With AM05, we obtain for GaSi3C3N (Pm) a mean electronic relative permittivity of 6.744 and a long-wavelength refractive index (mean over directions) of 2.597. Calculations on CdPbTe2 (R-3m) with r2SCAN meta-GGA (remark: doubtful: the gap is so narrow that the bands may be crossed or inverted) yield a theoretical band gap of 0.03 eV. Calculations on MgZn2S3 (Imm2) with r2SCAN meta-GGA (remark: without LO-TO splitting) yield a highest zone-center phonon frequency of 363 cm-1. With rVV10, we obtain for TiPt2S2Se4 (P3m1) (at 2 GPa) a lowest optical phonon at the zone centre (negative if imaginary) of 31.19 cm⁻¹. When Ba2BiNbO6 (double perovskite, R-3) is measured, the band gap is 2.8 eV (film, 300 K, UV-vis-NIR absorption). With r2SCAN meta-GGA, we obtain for Ba2BiNbO6 (C2/m) a theoretical band gap of 2.38 eV. With DFT (PBEsol), we obtain for CaMgSi2P4 (I-4) a volume of 20.5 Å³/atom. Calculations on Ti2PdAl3 (R-3m) (on the lattice of Zr2PdAl3) with DFT (PBEsol) yield a lowest optical phonon at the zone centre (negative if imaginary) of 95.47 cm⁻¹. With r2SCAN meta-GGA, we obtain for magnesium selenate (Cmcm) (remark: without LO-TO splitting) a highest zone-center phonon frequency of 962 cm-1. Calculations on germanium(IV) sulfide (I-42d) (+1.2% uniaxial strain along [110]) with HSE06 hybrid DFT yield a theoretical smallest direct gap of 3.984 eV, an energy relative to the unstrained cell of 0.247 meV/atom and a uniaxial stress, positive in tension of 0.299 GPa. Experimentally, Ag2CdGeS4 (orthorhombic, Pna2_1, Pna21) has a band gap of 2.32 eV. With r2SCAN meta-GGA, we obtain for Ag2CdGeS4 (I-42m) a theoretical smallest direct gap of 0.956 eV. With DFT (PBEsol), we obtain for NaFeO6I (P312) (remark: without LO-TO splitting) a highest zone-center phonon frequency of 679 cm-1. Calculations on Au2GeSSe2 (Cmc21) with DFT (PBEsol) (remark: without LO-TO splitting) yield a highest zone-center phonon frequency of 375 cm-1. Calculations on RbScGeCl6 (P312) with r2SCAN+D3(BJ) yield a mean electronic relative permittivity of 3.111, a long-wavelength refractive index (mean over directions) of 1.764 and a birefringence (extraordinary less ordinary index) of -0.223. Calculations on ScHfN (P-6m2) with r2SCAN+D3(BJ)-ATM yield a volume of 15.3 Å³/atom. Calculations on Pd3PtSi8 (Pm-3m) with SevenNet-0 (machine-learned potential) yield a lowest optical phonon at the zone centre (negative if imaginary) of 56.34 cm⁻¹. Calculations on NiSiGe (F-43m) (on the lattice of NiAlGe) with r2SCAN meta-GGA yield a net magnetic moment of 0.00 μB/atom. In the lab, CaF2 (Fm-3m) shows a volume of 13.58 Å³/atom (diffraction). With optPBE-vdW, we obtain for CaF2 (Fm-3m) a volume of 13.9 Å³/atom. Calculations on Cu2GaAlSe4 (I-4) (on the lattice of Cu2GaAlS4) with r2SCAN meta-GGA yield a static dielectric constant of 9.2. With r2SCAN meta-GGA, we obtain for In5GaP5As (P3m1) (+1% biaxial strain in the (11-20) plane) an energy relative to the unstrained cell of 2.160 meV/atom and a mean in-plane stress, positive in tension of 1.356 GPa. Calculations on Sr2MgSb2 (Cmc21) with HSE06 hybrid DFT yield a longest distance from Sb to its first shell of neighbours of 3.465 Å. Calculations on Cd2PbS2Te (P3m1) with DFT-LDA yield a hole mass (harmonic mean over directions) of 0.270 m_e. Calculations on Ba3Mg2Cu2Bi4 (P-3m1) with WC yield a formation energy of -0.59 eV/atom. Calculations on VAl5 (P6322) with SCAN+rVV10 yield a density of states within about 0.4 eV of the Fermi level of 0.554 states/eV per atom. With DFT (PBEsol), we obtain for Ag2Zn2AlInSe6 (P1) a theoretical band gap of 0.16 eV. With r2SCAN meta-GGA, we obtain for Ga2AlB3N2P4 (Cm) (+0.75% biaxial strain in the (001) plane) an energy relative to the unstrained cell of 1.337 meV/atom and a mean in-plane stress, positive in tension of 2.147 GPa. In experiments on Pt (Fm-3m), the volume is 15.08 Å³/atom (diffraction). With GFN1-xTB (tight binding), we obtain for face-centered cubic platinum a volume of 17.3 Å³/atom. Calculations on In3Ga5Se5S3 (P3m1) (at 1 GPa) with rVV10 yield a lowest optical phonon at the zone centre (negative if imaginary) of 15.61 cm⁻¹. With r2SCAN meta-GGA, we obtain for HfNb5 (Cmmm) (on the lattice of TaNb5) a density of states within about 0.2 eV of the Fermi level of 1.444 states/eV per atom. With MACE-MPA-0 (machine-learned potential), we obtain for bismuth oxysulfide (P-3m1) a lowest optical phonon at the zone centre (negative if imaginary) of 69.07 cm⁻¹. With DFT (PBEsol), we obtain for Na2GeMoN4 (I-4) (+0.8% uniaxial strain along [001]) a lowest optical phonon at the zone centre (negative if imaginary) of 129.2 cm⁻¹, a mean electronic relative permittivity of 5.644, a long-wavelength refractive index (mean over directions) of 2.376 and a birefringence (extraordinary less ordinary index) of 0.036. Calculations on Rb2K2Au4Se3S (Imm2) with TASK yield a mean electron effective mass of 0.46 m_e. With r2SCAN meta-GGA, we obtain for AlSiCN (P3m1) (at 4 GPa) a volume of 10.2 Å³/atom.